Calculated properties

With DFT-PBEsol, we obtain for the (110) surface of V2MnCo (space group P4/mmm) (4.0 Å film) a work function Φ of 4.70 eV.

Calculations on the (010) surface of Nb2WMo (space group Cmmm) (6.8 Å film) with DFT-PBE yield a near-Fermi-level density of states (DOS, window half-width ≈ 0.2 eV) of 1.074 states/eV per atom.

With DFT-PBEsol, we obtain for the neutral point defect Cr_Pt in A15 PtCr3 (32-atom supercell) an average outward displacement of the defect's nearest neighbors of -0.077 Å and a greatest distance moved by any host atom of 0.083 Å.

Calculations on Ga2BiScO6 (space group R3, no. 146) with DFT-PBEsol yield a calculated density of 7.165 g/cm³, an avg. NN distance rNN of 2.002 Å, a length of lattice vector a of 5.355 Å, a unit cell dimension c of 13.70 Å and a mean separation ⟨d⟩ between gallium and its 6 closest neighbors of 2.015 Å.

Calculations on the (010) ordered Ga1.5Al0.5S3 surface (space group Cm, no. 8) (3.7 Å thick film) with PBE+D3 yield an ionisation energy of 5.46 eV.

Calculations on HfTaTe4 (space group P2/m) with DFT (LDA) (remark: doubtful: it includes the strain energy of another functional's geometry) yield a formation energy from the elements of -0.55 eV per atom.

With DFT-PBE, we obtain for inverse Heusler Mn2RuSi (space group F-43m) (remark: doubtful) a total magnetic moment per atom of 0.50 Bohr magnetons per atom.

Calculations on Mo2WSi6 (space group C222, no. 21) with DFT-PBE (remark: doubtful) yield a VRH shear modulus G of 149.1 GPa, an E_VRH of 362.1 GPa, a ν_VRH of 0.214, a polycrystalline longitudinal elastic wave velocity vl of 7.449 km s⁻¹, a polycrystalline transverse sound velocity of 4.494 km s⁻¹ and a θD from the mean sound velocity of 619.8 K.

With vdW-DF-cx, we obtain for a film, in (001) orientation, of dicopper antimonide (≈12 Å thick, Sb → Pb substitution at the outermost Sb sites) a calculated band gap of 0.00 eV.

Calculations on alpha-copper indium selenide with DFT-PBE (remark: doubtful) yield a VRH shear modulus G of 21.11 GPa, an E_VRH of 55.96 GPa, a second-order elastic constant C11 of 69.91 GPa, a second-order elastic constant C12 of 44.81 GPa, a second-order elastic constant C13 of 45.10 GPa and a second-order elastic constant C33 of 70.70 GPa. Experimentally, CuInSe2 (I-42d) has a shear modulus of 21.81 GPa (polycrystal, 295 K, from pulse-echo speeds of sound) and a Young's modulus of 58.94 GPa (polycrystal, 295 K, from pulse-echo speeds of sound).

With PET-OMat-S (machine-learned potential), we obtain for chromium tetraboride (space group Pnnm, no. 58) a formation energy from the elements of -0.28 eV per atom.

With rev-vdW-DF2, we obtain for a freestanding sheet of Fe2PBr (space group P4mm, no. 99) (number of layers: 4) (remark: doubtful) a work function Φ of 4.63 eV.